DFT results

Crystal; Space group; Case; Method; Remark; Result; expt.
anatase-type tin dioxide; -; -; DFT (r2SCAN); -; formation energy -1.81 eV per atom; SnO2 (P42/mnm): formation enthalpy = -577.6 kJ/mol, or -1.995 eV/atom (298 K)
Ba2LaCu2TlO7; Pmm2, No. 25; -; MACE-MPA-0 (machine-learned potential); -; volume 15.4 Å³ per atom; -
PdNiCu2Sn4; P-3m1, No. 164; constrained to the PdNiAu2Sn4 lattice; DFT-PBEsol; -; "mean distance to the nearest neighbour 2.684 Å; mean distance from the Cu site to its 8 nearest neighbours 2.753 Å"; -
InGaAlAs3; P3m1, No. 156; -; DFT (LDA); -; "elastic constant C33 137.6 GPa; elastic constant C44 33.01 GPa; Poisson's ratio (Hill average) 0.267; Vickers hardness (empirical estimate) 5.664 GPa; longitudinal speed of sound in a polycrystal 4.843 km/s; transverse speed of sound in a polycrystal 2.730 km/s"; -
Au3Ga3Bi2; Pmm2, No. 25; -; DFT-PBE; -; density of states within about 0.2 eV of the Fermi level 0.438 states/eV per atom; -
LaCuSTe; P21/c; +1.5% biaxial strain in the (010) plane, other dimensions held; mBJ; -; hole mass (harmonic mean over directions) 0.529 m_e; -
L12 ZrIr3; Pm-3m; -; DFT (LDA); -; "density of states within about 0.2 eV of the Fermi level 0.720 states/eV per atom; mean Fermi velocity 4.993 10⁵ m/s"; -
silicon (Si); Pm-3m, No. 221; -; DFT-PBE; -; "density of states within about 0.2 eV of the Fermi level 0.433 states/eV per atom; mean Fermi velocity 13.20 10⁵ m/s; shear modulus (Hill average) 28.27 GPa; Young's modulus (Hill average) 77.66 GPa; elastic constant C11 203.5 GPa; elastic constant C12 51.61 GPa"; Si (Fd-3m): shear modulus = 63.7 GPa (300 K, sqrt(C44(C11-C12)/2) from single-crystal constants), Young's modulus = 165 GPa (single crystal, whisker)
TaSTe; F-43m; -; SevenNet-0 (machine-learned potential); without LO-TO splitting; highest zone-center phonon frequency 329 cm⁻¹; -
t-tellurium; -; uniaxial strain ε = +1.6% along [1-100]; DFT-PBEsol; -; mean transverse strain -0.409 %; -
mercurous sulfate (Hg2SO4); P2/c, No. 13; ε_biax = -3% in the (001) plane; PBE0@PBE; -; theoretical smallest direct gap 4.715 eV; -
KO3Br; R3m, No. 160; -; rVV10; -; hole mass (harmonic mean over directions) 1.383 m_e; -
K6ZnSe4; P63mc; +1.5% biaxial strain in the (0001) plane; DFT (r2SCAN); -; "lattice constant a 10.34 Å; lattice constant c 7.780 Å; density 2.837 g/cm³; mean distance to the nearest neighbour 2.949 Å; shortest distance from Se to its first shell of neighbours 2.526 Å; longest distance from Se to its first shell of neighbours 2.552 Å"; -
GaAlAsSb; R3m, No. 160; -; DFT (LDA); -; formation energy -0.21 eV per atom; -
GaBNSb; P-6m2, No. 187; -; MACE-MPA-0 (machine-learned potential); doubtful: it includes the strain energy of another functional's geometry; formation energy 0.63 eV per atom; -
PbSnSSe; Amm2, No. 38; uniaxial strain ε = -0.8% along [100]; rev-vdW-DF2; doubtful; mean electron effective mass 0.22 electron masses; -
NiFeO3; R32, No. 155; -; DFT-PBE; -; "density 5.772 g/cm³; mean distance to the nearest neighbour 1.923 Å; lattice constant a 4.916 Å; mean distance from the Ni site to its 6 nearest neighbours 2.011 Å"; -
Ba2IrO4; I4/mmm, No. 139; under uniaxial strain of +3% in the [100] direction, other dimensions fixed; DFT (LDA); -; theoretical band gap 0.00 eV; Ba2IrO4 (I4/mmm): band gap = 0.11 eV (film, 295 K, optical absorption edge)
ZnO; F-43m; +3% biaxial strain in the (111) plane, other dimensions held; PET-OMat-S (machine-learned potential); -; lowest optical phonon at the zone centre (negative if imaginary) 313.7 cm⁻¹; -
Sn2CO2; I-4m2, No. 119; -; DFT (LDA); -; theoretical band gap 0.26 eV; -
In2GaAlO6; P-6m2, No. 187; ε_biax = +3% in the (11-20) plane; DFT-PBE; -; strain normal to the (11-20) plane -2.533 %; -
PdNi3GeSi; Pmma, No. 51; -; PET-OMat-S (machine-learned potential); without LO-TO splitting; highest zone-center phonon frequency 398 cm⁻¹; -
AlAgO3; Pm-3m, No. 221; -; DFT-PBEsol; -; volume 12.1 Å³ per atom; -
CoCu3Al3; Imm2, No. 44; ε_biax = +2.25% in the (100) plane; DFT-PBE; -; density of states within about 0.2 eV of the Fermi level 0.389 states/eV per atom; -
TaMoSe4; P-6m2, No. 187; ε_biax = -1.5% in the (0001) plane; LDA+SOC; -; theoretical band gap 0.00 eV; -
Ge3Si3N8; R3; -0.5% biaxial strain in the (0001) plane; MACE-MPA-0 (machine-learned potential); -; "energy relative to the unstrained cell 0.779 meV/atom; mean in-plane stress, positive in tension -2.379 GPa"; -
calcium oxide (CaO); -; under an applied pressure of 4 GPa; GW (G0W0@LDA); -; theoretical band gap 6.16 eV; CaO (Fm-3m) at ambient pressure: band gap = 6.9 eV (direct, optical)
Ni9Al3C; P4/mmm, No. 123; ε_biax = +2.4% in the (001) plane; DFT-PBE; -; "lattice constant a 3.797 Å; lattice constant c 10.22 Å; density 7.000 g/cm³; mean distance to the nearest neighbour 2.243 Å; shortest distance from Ni to its first shell of neighbours 1.832 Å; longest distance from Ni to its first shell of neighbours 2.685 Å"; -
Na4Zn4AsP3; P-43m; -; DFT-PBE; doubtful: the gap is so narrow that the bands may be inverted; hole mass (harmonic mean over directions) 0.079 m_e; -
ScIn2GaO6; R3, No. 146; ε_biax = +0.75% in the (0001) plane; DFT-PBEsol; -; "hole mass (harmonic mean over directions) 1.671 m_e; energy relative to the unstrained cell 1.289 meV/atom; mean in-plane stress, positive in tension 2.570 GPa"; -
SnGeSi2O8; C2; -2% biaxial strain in the (010) plane; PBE0@PBE; -; theoretical smallest direct gap 6.104 eV; -
rutile nickel fluoride; P4_2/mnm, No. 136; ε_biax = -1.6% in the (001) plane; DFT-PBE; -; largest spin moment on one atom 1.639 μB; unstrained NiF2 (tetragonal, P42/mnm): ordered moment = 2 μB (for Ni, 23 K)